* BaCaAl4O8 (Imm2), at 600 K: DFT (r2SCAN) lattice thermal conductivity 2.6 W/(m·K), lattice thermal conductivity κ_pure of isotopically pure material 2.6 W/(m·K), lattice thermal conductivity κL for 100 nm grains 2.3 W/(m·K), lattice thermal diffusivity (D_lat) 0.91 mm²/s, isochoric volumetric heat capacity 2.82 MJ/(m³ K), anharmonic phonon line width in % of frequency (heat-capacity-weighted average) 3.4
* Tb3NS3 (Pnma), evaluated at temperature T = 300 K: DFT (r2SCAN) lattice thermal conductivity κL in the a direction 2.0 W/(m·K), lattice thermal conductivity along [010] 4.5 W/(m·K), κL along c 1.3 W/(m·K)
* Cd2ZnS3 (Imm2), evaluated at temperature T = 300 K: DFT (r2SCAN) lattice thermal conductivity 10 W/(m·K), lattice thermal conductivity κ_pure of isotopically pure material 11 W/(m·K), lattice thermal conductivity κL for 100 nm grains 4.5 W/(m·K), lattice thermal diffusivity (D_lat) 6.1 mm²/s, isochoric volumetric heat capacity 1.64 MJ/(m³ K), anharmonic phonon line width in % of frequency (heat-capacity-weighted average) 1.0
* 1T-zirconium disulfide (P-3m1), evaluated at temperature T = 300 K: r2SCAN+rVV10 lattice thermal conductivity 12 W/(m·K), lattice thermal conductivity κ_pure of isotopically pure material 12 W/(m·K), lattice thermal conductivity κL for 100 nm grains 6.3 W/(m·K), lattice thermal diffusivity (D_lat) 7.5 mm²/s, isochoric volumetric heat capacity 1.63 MJ/(m³ K), anharmonic phonon line width in % of frequency (heat-capacity-weighted average) 3.8; vs experiment: thermal conductivity 2.22 W/(m K)
* Sm2ReO5 (P4/n), evaluated at temperature T = 600 K: DFT (r2SCAN) lattice thermal conductivity κL in the a direction 2.2 W/(m·K), lattice thermal conductivity along [010] 2.2 W/(m·K), κL along c 2.4 W/(m·K)
* scandium oxide (Sc2O3) (R-3c), evaluated at temperature T = 600 K: DFT (r2SCAN) lattice thermal conductivity 7.3 W/(m·K), lattice thermal conductivity κ_pure of isotopically pure material 7.3 W/(m·K), lattice thermal conductivity κL for 100 nm grains 5.5 W/(m·K), lattice thermal diffusivity (D_lat) 2.2 mm²/s, isochoric volumetric heat capacity 3.30 MJ/(m³ K), anharmonic phonon line width in % of frequency (heat-capacity-weighted average) 3.3
* Y(CN2)F (P2_1/m), evaluated at temperature T = 600 K: DFT (r2SCAN) lattice thermal conductivity κL in the a direction 3.6 W/(m·K), lattice thermal conductivity along [010] 3.6 W/(m·K), κL along c 2.8 W/(m·K)
* AgAuGa2O4 (P-6m2), evaluated at temperature T = 300 K: DFT (r2SCAN) lattice thermal conductivity κL in the a direction 20 W/(m·K), lattice thermal conductivity along [010] 20 W/(m·K), κL along c 19 W/(m·K)
* K2LiInBi2 (Ibam), evaluated at temperature T = 300 K: r2SCAN+rVV10 lattice thermal conductivity 1.3 W/(m·K), lattice thermal conductivity κ_pure of isotopically pure material 1.3 W/(m·K), lattice thermal conductivity κL for 100 nm grains 0.87 W/(m·K), lattice thermal diffusivity (D_lat) 1.0 mm²/s, isochoric volumetric heat capacity 1.21 MJ/(m³ K), anharmonic phonon line width in % of frequency (heat-capacity-weighted average) 2.5
* α-cobalt sulfate, evaluated at temperature T = 600 K: r2SCAN+U lattice thermal conductivity κL in the a direction 4.0 W/(m·K), lattice thermal conductivity along [010] 2.9 W/(m·K), κL along c 2.9 W/(m·K)
* Ca2SeS (P4/mmm), evaluated at temperature T = 300 K: DFT (r2SCAN) lattice thermal conductivity κL in the a direction 13 W/(m·K), lattice thermal conductivity along [010] 13 W/(m·K), κL along c 11 W/(m·K)
* Ba4Hf3TiO12 (Amm2), at 600 K: DFT (r2SCAN) lattice thermal conductivity κL in the a direction 2.6 W/(m·K), lattice thermal conductivity along [010] 3.3 W/(m·K), κL along c 3.3 W/(m·K)
* bismuth selenide (Bi2Se3) (P2_1/m), evaluated at temperature T = 300 K: r2SCAN+rVV10 lattice thermal conductivity κL in the a direction 0.64 W/(m·K), lattice thermal conductivity along [010] 1.3 W/(m·K), κL along c 0.74 W/(m·K); vs experiment: Bi2Se3 (R-3m): thermal conductivity 1.63 W/(m K) (roughly, in the basal plane, the lattice's part, at room temperature, on a bulk sample), thermal conductivity 2.4 W/(m K) (298 K)
* Cu2ZnSiTe3S (Cm), evaluated at temperature T = 600 K: DFT (r2SCAN) lattice thermal conductivity κL in the a direction 2.7 W/(m·K), lattice thermal conductivity along [010] 2.9 W/(m·K), κL along c 2.7 W/(m·K)
* lanthanum phosphate (LaPO4) (P6_222), evaluated at temperature T = 600 K: DFT (r2SCAN) lattice thermal conductivity 2.2 W/(m·K), lattice thermal conductivity κ_pure of isotopically pure material 2.2 W/(m·K), lattice thermal conductivity κL for 100 nm grains 1.9 W/(m·K), lattice thermal diffusivity (D_lat) 1.0 mm²/s, isochoric volumetric heat capacity 2.22 MJ/(m³ K), anharmonic phonon line width in % of frequency (heat-capacity-weighted average) 3.7
* GeSi (Pmma), evaluated at temperature T = 300 K: DFT (r2SCAN) lattice thermal conductivity κL in the a direction 78 W/(m·K), lattice thermal conductivity along [010] 67 W/(m·K), κL along c 53 W/(m·K)
* KSmSe2 (R-3m), evaluated at temperature T = 300 K: r2SCAN+rVV10 lattice thermal conductivity κL in the a direction 5.1 W/(m·K), lattice thermal conductivity along [010] 5.1 W/(m·K), κL along c 2.2 W/(m·K)
* beta-NiB4O7, evaluated at temperature T = 300 K: r2SCAN+U lattice thermal conductivity κL in the a direction 33 W/(m·K), lattice thermal conductivity along [010] 37 W/(m·K), κL along c 38 W/(m·K)
* Eu5Ru2O12 (C2/m), evaluated at temperature T = 600 K: DFT (r2SCAN) lattice thermal conductivity κL in the a direction 3.9 W/(m·K), lattice thermal conductivity along [010] 5.2 W/(m·K), κL along c 3.4 W/(m·K)
* CaB2C2 (I4/mcm), evaluated at temperature T = 600 K: DFT (r2SCAN) lattice thermal conductivity 20 W/(m·K), lattice thermal conductivity κ_pure of isotopically pure material 21 W/(m·K), lattice thermal conductivity κL for 100 nm grains 17 W/(m·K), lattice thermal diffusivity (D_lat) 6.2 mm²/s, isochoric volumetric heat capacity 3.18 MJ/(m³ K), anharmonic phonon line width in % of frequency (heat-capacity-weighted average) 1.2
* BaCaTe2 (R-3m), evaluated at temperature T = 600 K: r2SCAN+rVV10 lattice thermal conductivity 2.1 W/(m·K), lattice thermal conductivity κ_pure of isotopically pure material 2.2 W/(m·K), lattice thermal conductivity κL for 100 nm grains 1.7 W/(m·K), lattice thermal diffusivity (D_lat) 1.9 mm²/s, isochoric volumetric heat capacity 1.10 MJ/(m³ K), anharmonic phonon line width in % of frequency (heat-capacity-weighted average) 3.6
* hexagonal Mn3Sn, evaluated at temperature T = 300 K: DFT (r2SCAN) (remark: metallic, and in good metals electrons carry most of the heat; the lattice part leaves out scattering by electrons, so may be too high) lattice thermal conductivity κL in the a direction 4.9 W/(m·K), lattice thermal conductivity along [010] 4.9 W/(m·K), κL along c 6.7 W/(m·K)
* La3BeVS7 (P6_3), evaluated at temperature T = 600 K: DFT (r2SCAN) lattice thermal conductivity κL in the a direction 0.77 W/(m·K), lattice thermal conductivity along [010] 0.77 W/(m·K), κL along c 1.4 W/(m·K)
* RuSbO4 (I4_1md), evaluated at temperature T = 600 K: DFT (r2SCAN) lattice thermal conductivity κL in the a direction 16 W/(m·K), lattice thermal conductivity along [010] 16 W/(m·K), κL along c 23 W/(m·K)